crystal; space group; case; theory; volume per atom [Å3/atom]; measured
PtNi4; I4/mmm; -; LDA; 11.1; -
C4H12Si; Pnma; under 2 GPa; HSE06+D3; 7.9; -
IrNbSi; Pnma; -; PBEsol; 14.6; volume 14.76 Å³/atom (diffraction)
Be3Mn4S6Se; R3m; -; r2SCAN; 19.2; -
C6H14N8NiO2; P2_1/c; -; rVV10; 8.7; volume 8.97 Å³/atom (100 K, diffraction)
TaVIr2; P4/mmm; P4/mmm order with 100% unlike pairs; r2SCAN; 14.8; -
TiPd3; Pmmn; -1.5% biaxial strain in the (001) plane; PBEsol; 14.3; unstrained TiPd3 (Pm-3m): volume 13.94 Å³/atom (diffraction)
ScZrP2; R-3m; -1.2% uniaxial strain along [0001]; PBEsol; 17.9; -